First-principles data

DFT (PBEsol) gives tetragonal Hf2Pd (I4/mmm, No. 139) a density of states N(E) averaged over approximately EF ± 0.2 eV of 0.651 states/eV per atom.

MACE-MPA-0 (machine-learned potential) predicts that Li2TaNbO6 (R-3) (remark: without LO-TO splitting) has an ω_max(Γ) of 883 1/cm.

r²SCAN+rVV10 gives tetragonal Li2MnCoP2 (P-4m2, No. 115) a ΔEf of -0.62 eV per atom.

DFT (PBE) predicts that tetragonal Ru2Co2PtAl5 (P4mm, No. 99) (+1.2% uniaxial deformation along [001]) has a density of states N(E) averaged over approximately EF ± 0.2 eV of 0.414 states/eV per atom, a degree of spin polarisation around EF of 5.47 %, a maximum local spin moment of 0.363 Bohr magnetons, an energy relative to the unstrained structure of 1.315 meV atom⁻¹ and a uniaxial stress (tension positive) of 2.800 GPa.

DFT (PBEsol) gives tetragonal ordered Sn0.1Si0.4Ge0.5 (I-4, No. 82) (-1.6% uniaxial deformation along [001]) a computed lowest direct bandgap of 1.077 eV.

EAM (force field) predicts that Ag (Fm-3m) has a mean atomic volume of 17.1 Å³/atom. In the lab, it shows a volume of 16.87 Å³/atom (diffraction).

PBE+U gives orthorhombic CdMn2P2O10 (Fddd, No. 70) a maximum local spin moment of 3.620 Bohr magnetons.

DFT (PBEsol) gives monoclinic Mn5O8 (C2/m, No. 12) (under uniaxial strain of -3.6% in the [010] direction, other dimensions fixed) (remark: doubtful: this method may have relaxed the cell to another structure than the given one) a mean nearest-neighbor separation of 1.873 Å, a shortest bond length from O to its first coordination sphere of 1.840 Å and a distance from oxygen to the furthest atom in its first coordination sphere of 2.045 Å.

DFT (PBE) predicts that Ru4GeSi3 (R3) (+0.75% uniaxial strain along [0001]) has a mean atomic volume of 13.7 Å³/atom.

DFT (PBEsol) gives trigonal Co2CuAl2 (P3m1, No. 156) a ΔEf of -0.18 eV per atom.

HSE06@PBE predicts that tetragonal Rb2PbSnI6 (P4/mmm, No. 123) has a computed bandgap energy of 1.29 eV.

GW (G0W0@PBEsol) predicts that AlSb (under uniaxial strain of +1.6% in the [110] direction, other dimensions fixed) has a computed lowest direct bandgap of 1.833 eV. In experiments on unstrained AlSb (F-43m), the smallest direct gap is 2.3 eV.